Calculated properties

orthorhombic CuC2N3 in Cmcm (+2% biaxial strain in the (001) plane) was studied in B3LYP, where its theoretical band gap equals 4.31 eV.
Within PET-OMat-S (machine-learned potential), cubic Ni-Pt-Al compound NiPt3Al8 in Pm-3m is found to have a formation energy from the elements of -0.78 eV/atom.
D03 Fe3Ge (+3% biaxial strain in the (110) plane) was studied in PBEsol+DMFT, where its max. long-lived d moment (PM state) equals 2.419 Bohr magnetons and its maximum short-time (τ = 0) d-shell moment equals 2.660 Bohr magnetons.
Within HSEsol, Heusler SnPd2Y is found to have a lowest zone-center optical phonon frequency (negative if imaginary) of 58.43 cm⁻¹.
Within DFT (PBEsol), TiAgB in Cmcm (+2.4% biaxial strain in the (100) plane, other dimensions held) is found to have a lowest zone-center optical phonon frequency (negative if imaginary) of 134.5 cm⁻¹.
When unstrained RuSi (CsCl type, Pm-3m) is measured, a = 2.909 Å. When unstrained RuSi (β, B2, Pm-3m) is measured, the density is 8.5 g/cm³. Within r2SCAN meta-GGA, B2 RuSi (-2.4% uniaxial strain along [111]) is found to have a cell length a of 2.908 Å, a mass per unit volume of 8.728 g/cm3, an average nearest-neighbor distance ⟨dNN⟩ of 2.462 Å, a shortest Si nearest-neighbour distance of 2.462 Å, a longest Si–neighbour distance in the first coordination sphere of 2.537 Å and an average strain perpendicular to the loading direction of 0.923 %.
trigonal KCdYF6 (potassium cadmium yttrium fluoride) in P312 was studied in r2SCAN meta-GGA, where its static εr equals 6.0.
Within r2SCAN50, CsAlSeS in Ama2 (+0.5% uniaxial strain along [001]) is found to have a theoretical band gap of 6.35 eV.
Within r2SCAN meta-GGA, hexagonal Zr-W-Ir compound ZrWIr6 in P-6m2 (on the lattice of TaWIr6) is found to have an average nearest-neighbor distance ⟨dNN⟩ of 2.700 Å and an avg. NN distance at the Zr site (12 neighbors) of 2.762 Å.
Within DFT (PBEsol), tetragonal Hf2ZrPbO8 (hafnium zirconium lead oxide) in I-4 is found to have a ⟨ε∞⟩ of 5.975, an orientationally averaged refractive index in the long-wavelength limit of 2.444 and a Δn (ne − no) of -0.157.
Within r2SCAN meta-GGA, CdZnAl4O8 in R3m is found to have a formation energy from the elements of -2.68 eV/atom.
Experimentally, BaSnO3 (Pm-3m) has a volume of 13.87 Å³/atom (diffraction). Within HSE06 hybrid DFT, orthorhombic BaSnO3 (barium tin oxide) in Pnma (remark: doubtful: it relaxed to a cell whose proportions differ from the given one's by over 8%) is found to have an atomic volume of 19.6 Å3/atom.